SrSc2TiO6 (R3) was studied in GW (G0W0 from PBE), where its calculated band gap equals 5.45 eV.
An atomically thin sheet of molybdenum(IV) telluride (uniaxial strain εxx = +1.2%, x ∥ shortest lattice vector) was studied in PBE0@PBE, where its calculated band gap equals 2.37 eV.
Within PBE, trigonal SnGe2S3 (P3m1) is found to have an energy of formation of -0.27 eV/atom.
Within PBE, tetragonal Sr2ZrHfO6 (P4/mmm) (using the Sr2ZrTiO6 cell parameters) is found to have a calculated smallest direct gap of 3.717 eV.
Within PBEsol, monoclinic MgCdZn2Te4 (Pm) is found to have an energy of formation of -0.48 eV/atom.
rutile germanium(IV) oxide (P42/mnm) ([100] axis strained uniaxially by -0.8%) was studied in LDA, where its calculated band gap equals 2.01 eV. When unstrained GeO2 (rutile, P42/mnm) is measured, the band gap is 4.68 eV (10 K, optical absorption).
Within rSCAN, monoclinic Ta3Nb3Br16 (Cm) (remark: doubtful: it includes the strain energy of another functional's geometry) is found to have an energy of formation of -1.17 eV/atom.
rock-salt yttrium monobismuthide was studied in PW91, where its Poisson's ratio (Hill average) equals 0.259, its longitudinal speed of sound in a polycrystal equals 3.520 km/s, its transverse speed of sound in a polycrystal equals 2.007 km/s and its elastic Debye temperature equals 209.9 K.